Sn7Sb (space group I-42m) was studied in PBEsol, where its theoretical band gap equals 0.00 eV.

AlBN2 (space group No. 115) (at p = 4 GPa) was studied in SCAN, where its theoretical band gap equals 3.17 eV.

Al3GaSb2Bi2 (space group No. 42) (-1% strain applied along the [010] axis) was studied in LDA (remark: doubtful: the gap is so narrow that the bands may be crossed or inverted), where its theoretical band gap equals 0.02 eV.

GaIn4As5 (space group No. 44) was studied in HSE06, where its theoretical band gap equals 0.50 eV. When In0.8Ga0.2As (alloy, zinc blende, F-43m) is measured, the band gap is 0.51 eV (film, 300 K, photoluminescence).